DFT results

Ba2AuO2Cl in R-3m, biaxially strained by +1% in the (11-20) plane by r²SCAN -> static k value 8.7
Na2LiTaS4 in P-42m by GGA-PBEsol -> computed Eg (direct) 3.275 eV
Ag2TeO4 in Fddd by GGA-PBEsol (remark: doubtful) -> E_form -0.45 eV/atom
Sn2Ge5C in Cmm2, under biaxial strain of +1.6% in the (100) plane, other dimensions fixed by SOGGA -> electronic density of states near the Fermi level (within about 0.2 eV) 0.181 states/eV per atom, strain-induced change in total energy 5.585 meV per atom, mean in-plane normal stress in the tension-positive convention 2.466 GPa
ZrSn3S7Se in P3m1 by rVV10 -> computed Eg (direct) 1.028 eV
Bi2VO5 in Cmc21 by HSE -> largest local magnetic moment (spin contribution) 1.019 μ_B
BiInO3 in Pnma by MACE-MPA-0 (machine-learned potential) -> E_form -1.53 eV/atom
MgHg2Zn2Te5 in Imm2 by PET-OMAD-S (machine-learned potential) -> bulk modulus B0 42 GPa
TiRhSb in F-43m, on the lattice of TiRhBi by r²SCAN -> computed VBM–CBM gap 0.90 eV
Pt3TeSe5 in R3 by r2SCAN+D3(BJ) -> electronic density of states near the Fermi level (within about 0.2 eV) 0.204 states/eV per atom
Mo3Ag2Cu3 in Amm2 by HSE (remark: doubtful: it includes the strain energy of another functional's geometry) -> E_form 0.51 eV/atom
RbCeS2 in R-3m, ε_[1-100] = +1.2%, uniaxial by r²SCAN -> minimum optical phonon frequency ω_min at the Γ point (imaginary modes negative) 69.23 cm^-1
Sb4AlNAs4 in I-4 by LDA -> computed VBM–CBM gap 0.00 eV
MoCo3 in Pm-3m by PET-OMat-S (machine-learned potential) (remark: without LO-TO splitting) -> highest-frequency Γ mode without LO–TO splitting 236 cm^-1
InB2AlP4 in Pm by vdW-DF2 -> E_form -0.11 eV/atom
PbAl2S4 in I422 by HISS -> computed Eg (direct) 3.658 eV, direction-averaged hole mass mh (harmonic mean) 1.036 mₑ, Voigt–Reuss–Hill shear modulus 24.65 GPa, Young's modulus (Voigt–Reuss–Hill average) 62.48 GPa, elastic tensor component C11 63.42 GPa, elastic tensor component C12 31.38 GPa
Ba2AlSi3 in Imm2 by HISS -> electronic density of states near the Fermi level (within about 0.2 eV) 0.412 states/eV per atom
Ru2IrAg in Pmmm by GGA-PBEsol -> E_form 0.37 eV/atom
TaNO in C2/m by r²SCAN (remark: without LO-TO splitting) -> highest-frequency Γ mode without LO–TO splitting 966 cm^-1; vs observed: TaNO (P21/c): highest zone-centre phonon = 835 cm⁻¹ (powder, Raman at ambient conditions)
Cs4RbCuO2Se in P4/mmm by r²SCAN -> average volume per atom 35.2 A^3/atom
HfTi2Te6 in P-31m by rVV10 (remark: without LO-TO splitting) -> highest-frequency Γ mode without LO–TO splitting 231 cm^-1
Ag3SbO4 in P-43n by HSE (remark: doubtful) -> computed Eg (direct) 0.825 eV
CuAlSe2 in P42/m, +2.25% biaxial strain in the (001) plane by GGA-PBEsol (remark: doubtful: two programs disagree under PBEsol) -> minimum optical phonon frequency ω_min at the Γ point (imaginary modes negative) 41.27 cm^-1
Rb2LiTlI4 in P2/m by r²SCAN (remark: doubtful: two programs disagree under PBEsol) -> minimum optical phonon frequency ω_min at the Γ point (imaginary modes negative) -102.9 cm^-1
Hf3BN2 in Immm, biaxially strained by -1.5% in the (001) plane by r²SCAN -> minimum optical phonon frequency ω_min at the Γ point (imaginary modes negative) 127.0 cm^-1
CeSnO4 in P4/mmm, biaxially strained by -4.5% in the (001) plane by GGA-PBEsol -> minimum optical phonon frequency ω_min at the Γ point (imaginary modes negative) -309.2 cm^-1
TiPtAuCu in I-4m2 by PET-MAD-S 1.6 (machine-learned potential) -> minimum optical phonon frequency ω_min at the Γ point (imaginary modes negative) 91.28 cm^-1
Ca2AlBiO6 in I4/m by r²SCAN -> me* 0.41 mₑ
Au2InSn2Sb in P-4m2 by r2SCAN+SOC -> electronic density of states near the Fermi level (within about 0.2 eV) 0.397 states/eV per atom
Ta2Ni in Fmmm by r²SCAN (remark: without LO-TO splitting) -> highest-frequency Γ mode without LO–TO splitting 225 cm^-1
Ca6HfS8 in Fm-3m by GGA-PBEsol -> bulk modulus B0 55 GPa
CuO in F-43m, +2.4% uniaxial strain along [110] by MS2 -> computed VBM–CBM gap 0.00 eV